DFT results

LuSc2InN (lutetium scandium indium nitride) in P4/mmm, No. 123 by r2SCAN -> formation energy per atom -1.24 eV per atom
intermetallic MoCo3 in I4/mmm, No. 139 by r2SCAN (remark: doubtful) -> formation energy per atom 0.15 eV per atom [expt.: MoCo3 (P63/mmc): formation enthalpy -21.2 kJ/mol, or -0.05493 eV/atom (298 K, solid-electrolyte emf data)]
MoSiC2 in R3m, No. 160 by PET-OMAD-S (machine-learned potential) -> formation energy per atom 0.25 eV per atom
BaN3Cl in P2_1/m, No. 11 by PBEsol -> formation energy per atom -1.01 eV per atom
intermetallic Mg2Y3Li in P4/mmm, No. 123 by HSE06 -> formation energy per atom -0.05 eV per atom
ordered FrTlI1.5Br0.5 in Pm, No. 6 by HSE06 -> formation energy per atom -1.27 eV per atom
Ba3Al4O9 (barium aluminum oxide) in R-3m, No. 166 by LDA (remark: doubtful: it includes the strain energy of another functional's geometry) -> formation energy per atom -3.17 eV per atom
ordered CdSe0.2Te0.8 in R3m, No. 160 by PET-OMat-S (machine-learned potential) -> formation energy per atom -0.48 eV per atom
SrYAgSe3 (strontium yttrium silver selenide) in Cmcm, No. 63 by PBEsol -> formation energy per atom -1.53 eV per atom
ordered Ga2.5Al0.5As2Bi in P3m1, No. 156 by PBEsol -> formation energy per atom -0.13 eV per atom
Fe5W3 in R32 by AM05 (remark: doubtful: it includes the strain energy of another functional's geometry) -> formation energy per atom 0.10 eV per atom
Pt2GaSi (platinum gallium silicide) in P4/mmm, No. 123 by LDA (remark: doubtful: it includes the strain energy of another functional's geometry) -> formation energy per atom -0.42 eV per atom
Ti2As in P-62m by optB88-vdW -> formation energy per atom -0.81 eV per atom
intermetallic Pt2CuAl in P4mm, No. 99 by PBEsol -> formation energy per atom -0.46 eV per atom
InAl3N2As2 in Cm by MACE-MPA-0 (machine-learned potential) (remark: doubtful: it relaxed to a cell whose proportions differ from the given one's by over 8%) -> formation energy per atom -0.47 eV per atom
intermetallic ScPt2In in Cmcm, No. 63 by r2SCAN -> formation energy per atom -1.01 eV per atom